Q: What does B3LYP give for Li2ClBr (P3m1) (+1% biaxial strain in the (0001) plane)?
A: The calculated VBM–CBM gap is 6.83 eV.

Q: What does PET-MAD-S 1.6+D3(BJ) (machine-learned potential) give for In3GaSe3S (P3m1, no. 156) ((0001)-plane biaxial strain: -3%)?
A: The energy relative to the unstrained structure is 15.68 meV/atom and the average in-plane normal stress (+ tensile, − compressive) is -3.258 GPa.

Task: estimate the DFT-PBEsol result for Ni2Cu (I4/mmm, no. 139) ((001)-plane biaxial strain: +2%).
Answer: strain perpendicular to the (001) plane -2.727 %

When Re2N (phase not stated) is measured, the formation enthalpy is 4.1 kJ/mol (298 K).
Task: estimate the PET-MAD-S 1.6 (machine-learned potential) result for Re2N (P63/mmc).
Answer: formation enthalpy -0.06 eV/atom

Task: estimate the DFT (LDA) result for ordered Sn0.25Si0.75O2 (Cmmm, no. 65) (-0.8% uniaxial deformation along [001]).
Answer: maximum first-shell Sn–neighbour separation r_max 2.003 angstrom and mean ε_trans 0.251 %

Q: What does DFT-PBEsol give for ZrTiGeSi3 (C2, no. 5) ((001)-plane biaxial strain: -1%)?
A: The calculated VBM–CBM gap is 0.00 eV.

As measured, ZnS (F-43m) has a highest zone-centre phonon of 277 cm⁻¹ (Raman scattering at room temperature).
Q: What does DFT-PBEsol give for zinc-blende ZnS (F-43m) (remark: without LO-TO splitting)?
A: The top zone-centre optical mode is 281 cm⁻¹.

Task: estimate the DFT-r2SCAN result for Zr10SiAsSb6 (P-31m, no. 162).
Answer: calculated VBM–CBM gap 0.00 eV

Q: What does WC give for SnPtS2Se2 (P-3m1) (remark: doubtful: the gap is so narrow that the bands may be inverted)?
A: The m_e* is 0.32 m_e.

In the lab, unstrained SnO (P4/nmm) shows a band gap of 0.7 eV (indirect, optical absorption).
Task: estimate the rVV10 result for stannous oxide (SnO) (Pmn21, no. 31) (+2.4% biaxial strain in (010), no Poisson relaxation).
Answer: calculated VBM–CBM gap 1.49 eV

Q: What does MACE-MPA-0 (machine-learned potential) give for PbGeSi14 (P-42m, no. 111) (remark: without LO-TO splitting)?
A: The top zone-centre optical mode is 426 cm⁻¹.

Task: estimate the PET-OMat-S (machine-learned potential) result for ordered Ru2Ge0.5Si0.5 (P-6m2, no. 187).
Answer: softest optical mode frequency at q = 0 (negative if unstable) -128.6 cm⁻¹

Task: estimate the DFT-PBE result for Na6LiCuS4 (C2/m).
Answer: m_e* 0.34 m_e

Task: estimate the rSCAN result for YBi2 (Cmce).
Answer: density of electronic states g(E) within roughly 0.4 eV on either side of the Fermi level 0.378 states/eV per atom

Q: What does DFT-PBEsol give for octalithium plumbate (Li8PbO6) (R-3, no. 148) (+0.8% uniaxial deformation along [0001])?
A: The calculated VBM–CBM gap is 2.49 eV.

Task: estimate the DFT-PBEsol result for a 2D sheet of In4AlGaSe6.
Answer: formation enthalpy -0.51 eV/atom

Task: estimate the AM05 result for Al2SnO5 (Cmcm, no. 63) (remark: doubtful).
Answer: orientationally averaged effective hole mass (harmonic average) 1.633 m_e

Q: What does DFT-PBEsol give for Ru2Co5Ge2Si2 (P3m1, no. 156)?
A: The net magnetization is 0.19 μB/atom.

Task: estimate the LAK result for TiWRuCu (P4mm, no. 99).
Answer: density of electronic states g(E) within roughly 0.2 eV on either side of the Fermi level 0.558 states/eV per atom and ⟨v_F⟩ 3.679 10⁵ m/s

Q: What does DFT-PBE give for ordered SnS0.5Se1.5 (P-6m2, no. 187) (at the lattice parameters of W2SSe3) (remark: doubtful)?
A: The density of electronic states g(E) within roughly 0.4 eV on either side of the Fermi level is 0.590 states/eV per atom.

Q: What does PBE+D3(BJ) give for Mo4SSe7 (P3m1)?
A: The atomic volume is 19.4 Å³/atom.

Q: What does DFT-PBEsol give for Pb2TiSnO6 (Amm2, no. 38) (+1.2% shear, axes [010] and [001]) (remark: doubtful: the cells may differ in a second way, such as a distortion that only some of them made, so their differences needn't come from the stated change)?
A: The m_e* is 0.37 m_e.

Q: What does non-SCC DFTB (tight binding) give for SiO2 (P6222) (+2.4% shear strain between [0001] and [11-20])?
A: The energy relative to the unstrained structure is 0.078 meV/atom and the shear component of the stress tensor is 0.303 GPa.

Q: What does MACE-MPA-0 (machine-learned potential) give for IrPdGeSi (Pm) (-1.2% biaxial strain in the (100) plane)?
A: The energy relative to the unstrained structure is 3.902 meV/atom and the average in-plane normal stress (+ tensile, − compressive) is -3.433 GPa.

Task: estimate the DFT-PBE result for tungsten digermanide (WGe2) (I4/mmm, no. 139) (remark: without LO-TO splitting).
Answer: top zone-centre optical mode 263 cm⁻¹

Task: estimate the revTPSS result for Zr2NO (R-3m, no. 166).
Answer: density of electronic states g(E) within roughly 0.2 eV on either side of the Fermi level 0.390 states/eV per atom and ⟨v_F⟩ 7.284 10⁵ m/s

Q: What does SevenNet-0 (machine-learned potential) give for Ta2NbN3 (Cm) (-1% biaxial strain in the (001) plane)?
A: The energy relative to the unstrained structure is 3.653 meV/atom and the average in-plane normal stress (+ tensile, − compressive) is -5.429 GPa.

Q: What does DFT-PBE give for ZrTiPt2Si4 (Pm, no. 6) ((010)-plane biaxial strain: -1.5%)?
A: The density of electronic states g(E) within roughly 0.2 eV on either side of the Fermi level is 0.369 states/eV per atom, the energy relative to the unstrained structure is 4.590 meV/atom and the average in-plane normal stress (+ tensile, − compressive) is -3.108 GPa.

Task: estimate the DFT-PBE result for Hf3BC2 (I4/mmm).
Answer: a 3.330 angstrom, length of lattice vector c 14.08 angstrom, ρ 12.13 g/cm^3, average nearest-neighbor distance 2.303 angstrom, shortest B–X distance (X in the first shell) 2.355 angstrom and maximum first-shell B–neighbour separation r_max 2.392 angstrom

Q: What does DFT-PBEsol give for MoPd2NiGe2 (P-4m2, no. 115) ((100)-plane biaxial strain: -0.8%)?
A: The atomic volume is 14.5 Å³/atom.

When unstrained YTaO4 (C2/c) is measured, the band gap is 5.0 eV (transmittance).
Task: estimate the DFT-HSE06 result for yttrium orthotantalate (YTaO4) (Cmmm, no. 65) (at the lattice parameters of ScTaO4).
Answer: calculated minimum direct energy gap 4.204 eV

Experimentally, Bi2Te3 (R-3m) has a volume of 33.95 Å³/atom (diffraction).
Q: What does GFN1-xTB (tight binding) give for bismuth(III) telluride (Bi2Te3) (R-3m, no. 166)?
A: The atomic volume is 30.2 Å³/atom.